First-principles data

Crystal & Symmetry & System & Functional & Remark & Result & measured \\
\hline
Na2MnZrSe4 & P2/m & - & r2SCAN meta-GGA & not the ground state & largest local magnetic moment (spin contribution) 4.534 μ_B & - \\
K$_{2}$NiCl$_{4}$(100) surface & I4/mmm & slab thickness = 11.8 Å & r2SCAN+rVV10 & - & largest local magnetic moment (spin contribution) 1.675 μ_B & - \\
Fe$_{5}$O$_{8}$(100) surface & C2/m & slab thickness = 4.8 Å & HSE06 hybrid DFT & - & largest local magnetic moment (spin contribution) 3.825 μ_B & - \\
σ-Ni$_{2}$P$_{2}$O$_{7}$(010) surface & - & slab thickness = 14.7 Å & BEEF-vdW & not the ground state & largest local magnetic moment (spin contribution) 1.655 μ_B & - \\
xenotime-type DyAsO$_{4}$ & - & - & HSE06 hybrid DFT & - & largest local magnetic moment (spin contribution) 4.940 μ_B & - \\
Mn$_{3}$WO$_{6}$ & R-3 & - & r2SCAN meta-GGA & not the ground state & largest local magnetic moment (spin contribution) 4.492 μ_B & Mn3WO6 (Ni3TeO6-type, R3): ordered moment = 4.2 μB (for Mn, 5 K, neutron powder diffraction) \\
VOF$_{2}$ & Pnn2 & - & optPBE-vdW & - & largest local magnetic moment (spin contribution) 1.007 μ_B & - \\
K$_{3}$NaZn$_{2}$Sn$_{2}$ & Pm & neutral vacant potassium site (Va$_{\mathrm{K}}$) (site 2 of 3), 32-atom simulation cell & B3LYP & - & largest local magnetic moment (spin contribution) 0.068 μ_B & - \\
Cs$_{2}$IrClBr$_{5}$(100) surface & I4mm & slab thickness = 3.7 Å & r2SCAN+D3(BJ)-ATM & - & largest local magnetic moment (spin contribution) 0.596 μ_B & - \\
Rb$_{2}$OsF$_{6}$ & P-3m1 & - & r2SCAN+rVV10 & - & largest local magnetic moment (spin contribution) 1.196 μ_B & - \\
CuTi2O5 & C2/c & - & r2SCAN+D3(BJ)-ATM & - & largest local magnetic moment (spin contribution) 0.660 μ_B & - \\
MnPbTeO$_{6}$(11-20) surface & P312 & slab thickness = 5.1 Å & HISS & not the ground state; doubtful: the result may have an error that comes from the set-up or the analysis & largest local magnetic moment (spin contribution) 2.577 μ_B & - \\
Zr2FeIn & P4/mmm & (110) surface, 6.7 Å film & DFT-LDA & doubtful & largest local magnetic moment (spin contribution) 0.002 μ_B & - \\
RbFeO$_{6}$I(11-20) surface & P312 & slab thickness = 7.5 Å & GGA-PBEsol & - & largest local magnetic moment (spin contribution) 3.813 μ_B & - \\
ZnReF$_{6}$(11-20) surface & R-3 & slab thickness = 7.8 Å & HSE06 hybrid DFT & - & largest local magnetic moment (spin contribution) 1.791 μ_B & - \\
Cs$_{2}$CuMnCl$_{6}$(100) surface & I4/mmm & slab thickness = 10.8 Å & HSE06 hybrid DFT & - & largest local magnetic moment (spin contribution) 4.462 μ_B & - \\
CaMnF$_{6}$ & C2/m & - & vdW-DF-cx & - & largest local magnetic moment (spin contribution) 2.583 μ_B & - \\
Mn2AlSi & I4/mmm & (100) surface, 3.7 Å film & r2SCAN+rVV10 & - & largest local magnetic moment (spin contribution) 3.626 μ_B & - \\
SrMnF$_{6}$ & R-3m & - & DFT-LDA & - & largest local magnetic moment (spin contribution) 2.652 μ_B; MAE (positive for easy axis) -0.012 meV/atom; MAE density (easy axis if positive) -0.151 MJ/m³; orbital contribution to the magnetic moment of the most magnetic element -0.013 μ_B & - \\
AgNiO$_{2}$(100) surface & C2/m & slab thickness = 5.2 Å & r2SCAN+rVV10 & - & largest local magnetic moment (spin contribution) 0.829 μ_B & - \\
CuHgO$_{2}$(010) surface & C2/m & slab thickness = 4.5 Å & r2SCAN meta-GGA & - & largest local magnetic moment (spin contribution) 0.290 μ_B & - \\
Sr$_{2}$CaWN$_{4}$ & Pmn2$_{1}$ & neutral vacant nitrogen site (Va$_{\mathrm{N}}$) (site 1 of 3), 32-atom simulation cell & r2SCAN+rVV10 & doubtful: the result may have an error that comes from the set-up or the analysis & largest local magnetic moment (spin contribution) 0.036 μ_B & - \\
Cs$_{2}$MnBr$_{6}$(110) surface & Fm-3m & slab thickness = 11.2 Å & HISS & - & largest local magnetic moment (spin contribution) 3.775 μ_B & - \\
MnCo$_{2}$InN & P2/m & indium-site tin (Sn$_{\mathrm{In}}$), on 1 of 6 sublattice sites & HSE06 hybrid DFT & not the ground state & largest local magnetic moment (spin contribution) 3.447 μ_B & - \\
monoclinic wolframite-type CuWO$_{4}$ & - & - & r2SCAN meta-GGA & not the ground state & largest local magnetic moment (spin contribution) 0.707 μ_B & CuWO4 (P-1): ordered moment = 0.67 μB (for Cu) \\
Mg$_{3}$MnO$_{4}$(100) surface & I4/mmm & slab thickness = 4.3 Å & r2SCAN+rVV10 & not the ground state & largest local magnetic moment (spin contribution) 4.304 μ_B & - \\
LaCoNiP$_{2}$(100) surface & I-4m2 & slab thickness = 5.7 Å & HSE12 & doubtful & largest local magnetic moment (spin contribution) 1.523 μ_B & - \\
VTaO$_{4}$ & I4$_{1}$md & - & AK13 & - & largest local magnetic moment (spin contribution) 1.957 μ_B & - \\
CaMg$_{2}$MnSe$_{4}$ & Fmmm & - & r2SCAN meta-GGA & - & largest local magnetic moment (spin contribution) 4.483 μ_B & - \\
CrV$_{2}$S$_{4}$ & P-1 & - & r2SCAN meta-GGA & - & largest local magnetic moment (spin contribution) 2.764 μ_B & - \\
FeTeO$_{3}$F & P2$_{1}$/c & - & HSE06 hybrid DFT & not the ground state & largest local magnetic moment (spin contribution) 4.174 μ_B & - \\
SrRhF6 & R-3m & (11-20) surface, 3.6 Å film & PBEsol+SOC & - & largest local magnetic moment (spin contribution) 0.550 μ_B; largest absolute orbital contribution to an atom's magnetic moment 0.326 μ_B & - \\